Computed values

Formula; Symmetry; expt.; Theory; Result
triple perovskite barium cobalt niobate; -; ordered moment = 0.97 μB (for Co, 0.24 K, neutron powder diffraction), saturation moment per atom = 0.14 μB (powder, in a saturating field, 0.64 K, high-field VSM); r²SCAN+U; "maximum local moment m_max 2.65 μ_B; μ0M 0.00 T; energy change from FM to the most stable non-FM ordering -1 meV per magnetic atom"
rhombohedral CaCu9Sc2; #166; -; r2SCAN; ΔHf -0.17 eV per atom